MnFeP (P4/nmm) was studied in DFT-r2SCAN, where its D$_{calc}$ equals 6.13 g/cc, its energy relative to competing phases equals 63 meV/atom, its crystal binding energy relative to isolated atoms equals 4.23 eV per atom and its density of states at the Fermi energy equals 0.27 per eV per atom.
Within r2SCAN+U, Ba$_2$VSi$_2$O$_7$Br (P4bm) is found to have a D$_{calc}$ of 4.73 g/cc and an energy relative to competing phases of 17 meV/atom.
Within DFT-PBE, CsCoF$_4$ (cesium cobalt fluoride) (P4/mmm) is found to have a V/N of 17.3 Å3/atom. Experimentally, CsCoF4 (I-4c2) has a volume of 16.57 Å³/atom (diffraction).
Within DFT-HSE06, Rb$_2$GeS$_3$ (C2/m) is found to have a theoretical min. direct gap of 3.48 eV.
Mg$_2$ZnGa$_3$ intermetallic (P6$_3$/mmc) was studied in DFT (LDA), where its enthalpy of formation equals -0.10 eV per atom.
Within DFT-HSE06, Ag$_2$F (silver fluoride) (P$\bar{4}$m2) is found to have a magnetic moment of 0.00 μB/atom.
Within DFT-r2SCAN, Li$_2$MnS$_2$ (lithium manganese sulfide) (Fdd2) is found to have a V/N of 18.2 Å3/atom.
MnFe$_3$N$_4$ (manganese iron nitride) (I$\bar{4}$2m) was studied in DFT-r2SCAN, where its theoretical electronic band gap equals 0.00 eV.
Ni$_2$F$_5$ (nickel fluoride) (P$\bar{1}$) was studied in r2SCAN+U, where its D$_{calc}$ equals 4.51 g/cc and its energy relative to competing phases equals 69 meV/atom.
Within r2SCAN+rVV10, Cs3TiS4 (Pmm2) is found to have a D$_{calc}$ of 3.62 g/cc, an energy relative to competing phases of 27 meV/atom and a crystal binding energy relative to isolated atoms of 3.96 eV per atom.
CaFe2Co2B4 (P-4) (no spin) was studied in DFT-r2SCAN, where its incompressibility equals 218 GPa.
Within DFT-r2SCAN, Cs$_2$Xe$_6$S (Fm$\bar{3}$m) is found to have a V/N of 63.0 Å3/atom.
Fe2SiB2 (I4/mmm) was studied in DFT-r2SCAN, where its magnetic moment equals 0.00 μB/atom.
Within DFT-r2SCAN, KRh$_2$AsTe (P4/nmm) is found to have a D$_{calc}$ of 6.37 g/cc, an energy relative to competing phases of 124 meV/atom, a crystal binding energy relative to isolated atoms of 3.98 eV per atom and a density of states at the Fermi energy of 0.57 per eV per atom.
Within r2SCAN+rVV10, KZn₄P₃ (R3̄m, No. 166) is found to have an incompressibility of 59 GPa.
BaPdH$_3$ (barium palladium hydride) (Pm$\bar{3}$m) was studied in DFT-r2SCAN, where its D$_{calc}$ equals 6.54 g/cc, its crystal binding energy relative to isolated atoms equals 3.17 eV per atom and its density of states at the Fermi energy equals 0.15 per eV per atom.
Within DFT-r2SCAN, Li$_5$BeZnGe$_2$ (lithium beryllium zinc germanide) (P3m1) is found to have a D$_{calc}$ of 3.51 g/cc, an energy relative to competing phases of 43 meV/atom, a crystal binding energy relative to isolated atoms of 2.62 eV per atom and a density of states at the Fermi energy of 0.13 per eV per atom.
Within DFT-r2SCAN, Y$_4$MnFe$_3$O$_{12}$ (yttrium manganese iron oxide) (P$\bar{1}$) is found to have a magnetic moment of 0.05 μB/atom.
CsCuThSe$_3$ (cesium copper thorium selenide) (Cmcm) was studied in DFT-PBE, where its V/N equals 31.6 Å3/atom.
Cs2Pb2O3 (R-3m) was studied in r2SCAN+rVV10, where its D$_{calc}$ equals 6.55 g/cc, its energy relative to competing phases equals 17 meV/atom and its crystal binding energy relative to isolated atoms equals 3.74 eV per atom.
Within r2SCAN+rVV10, RbCrCl$_3$ (rubidium chromium chloride) (P2$_1$/c) is found to have a maximum on-site magnetic moment of 3.38 Bohr magnetons, a net magnetization of 0.00 T and an energy advantage of parallel spin alignment over the best alternative arrangement of -6.4 meV per magnetic atom.
Within DFT-PBE, PaCoSbAs (P4/nmm) is found to have a D$_{calc}$ of 10.14 g/cc, an energy relative to competing phases of 44 meV/atom, a crystal binding energy relative to isolated atoms of 5.05 eV per atom and a density of states at the Fermi energy of 0.75 per eV per atom.
MnNi$_6$GeTe (Cmcm) was studied in r2SCAN+rVV10, where its energy relative to competing phases equals 27 meV/atom and its density of states at the Fermi energy equals 0.38 per eV per atom.
Within DFT-r2SCAN, CmHfTa$_3$C$_5$ (P6$_3$mc) is found to have a D$_{calc}$ of 13.97 g/cc, an energy relative to competing phases of -10 meV/atom, a crystal binding energy relative to isolated atoms of 7.92 eV per atom and a density of states at the Fermi energy of 0.21 per eV per atom.
Within r2SCAN+U, with Eu²⁺ and U = 5 eV, Eu$_2$MgCl$_6$ (europium magnesium chloride) (P$\bar{3}$) is found to have a lowest empty 4f level in r2SCAN+U of 11.9 eV and an uppermost filled 4f level position calculated with r2SCAN + Hubbard U of 1.5 eV.
CsAcCdTe$_3$ (cesium actinium cadmium telluride) (Cmcm) (species: O2, start: crystal) was studied in DFT-PBE, where its energy release (−ΔE) on reactive uptake of O$_2$ equals 6.50 eV per molecule and its first-step gravimetric O$_2$ capacity equals 1.5 %.
CoCrVO5 (C2/c) was studied in DFT-HSE06, where its enthalpy of formation equals -2.17 eV per atom.
Within DFT-PBE, ZrCo2Be (R-3m) is found to have a D$_{calc}$ of 6.79 g/cc, an energy relative to competing phases of 150 meV/atom, a crystal binding energy relative to isolated atoms of 5.16 eV per atom and a density of states at the Fermi energy of 1.26 per eV per atom.
CuGeBr3 (R-3c) was studied in vdW-DF-cx, where its D$_{calc}$ equals 4.70 g/cc and its energy relative to competing phases equals 72 meV/atom.
CdTe (cadmium telluride) (I4/m) was studied in DFT-PBE, where its magnetic moment equals 0.00 μB/atom.
Within the RPA on formation and cohesion (on PBEsol's orbitals), ScNi intermetallic (Pm$\bar{3}$m) is found to have a ΔE$_f$^RPA of -0.49 eV per atom. In the lab, it shows a formation enthalpy of -89.3 kJ/mol (give or take 0.024, by direct synthesis calorimetry).
BaB$_6$O$_{10}$ (P2$_1$) was studied in DFT-r2SCAN, where its V/N equals 8.4 Å3/atom.